Cd5STe4 (I-4) by PET-OMat-S (machine-learned potential) => volume 34.1 Å³ per atom
trigonal SrCuO6I (No. 149) by AM05 (remark: doubtful) => volume 14.0 Å³ per atom
tetragonal In2Ga2BAs5 (No. 119), uniaxial strain ∥ [110]: +1.5% by r²SCAN => volume 23.1 Å³ per atom
MgAgInGa (Cm) by r²SCAN => volume 20.9 Å³ per atom
hexagonal Ca2PdAgP2 (No. 187) by vdW-DF-cx => volume 20.0 Å³ per atom
cubic HfGa7 (No. 225) by LDA => volume 16.6 Å³ per atom
orthorhombic Tl3NbO4 (No. 44) by LDA => volume 19.3 Å³ per atom
hexagonal yttrium sulfide fluoride (No. 187) by LDA => volume 15.8 Å³ per atom; vs expt.: YSF (P63/mmc): volume = 19.88 Å³/atom (diffraction)